Mn4Al11 (P-1) was studied in DFT-r2SCAN, where its calculated energy band gap equals 0.00 eV. HoAg16In15Se16S16 (C2) was studied in HSEsol (remark: 4f levels left out), where its calculated energy band gap equals 1.28 eV. Al2CTe (I-42d) was studied in G0W0 with spin-orbit coupling, where its calculated energy band gap equals 1.60 eV. Rb2TiTe2Se (Cmc21) was studied in r²SCAN+rVV10, where its calculated energy band gap equals 0.77 eV. Sr3In2P4 (Pnnm) was studied in HSE06 with spin-orbit coupling, where its calculated energy band gap equals 1.32 eV. Within PBE0, MgIrO4 (Cmmm) is found to have a calculated energy band gap of 1.26 eV. Sr3SiO5 (I4/mcm) was studied in DFT-HSE06, where its calculated energy band gap equals 5.56 eV. Within r²SCAN+U, CrMoF6 (R-3) is found to have a calculated energy band gap of 3.07 eV. CuTaS3 (Pnma) was studied in DFT-HSE06, where its calculated energy band gap equals 1.15 eV. Experiment gives CuTaS3 (Pnma) an optical gap of 1.0 eV (roughly, at an unstated temperature, by diffuse reflectance, on a powder). beta-B2O3 was studied in DFT-r2SCAN, where its calculated energy band gap equals 9.36 eV. As measured, B2O3 (α, hexagonal, P3121) has a band gap of 9.0 eV. Within DFT-HSE06, Si2Se (Pmmn) is found to have a calculated energy band gap of 0.20 eV. Within r²SCANh, V2SiO5 (P-1) is found to have a calculated energy band gap of 2.18 eV. β-ZrNCl was studied in DFT-HSE06, where its calculated energy band gap equals 2.72 eV. In the lab, it shows a band gap of 2.5 eV. Within HSE06 with spin-orbit coupling, cubic antiperovskite Ca3GeO (Pm-3m) is found to have a calculated energy band gap of 0.43 eV. As measured, Ca3GeO (Imma) has a band gap of 0.8 eV (powder, diffuse reflectance). CdAlSbTe (R3m) was studied in r²SCAN+rVV10, where its calculated energy band gap equals 0.00 eV. Within DFT-HSE06, K2HfTe3 (P21/m) is found to have a calculated energy band gap of 1.27 eV.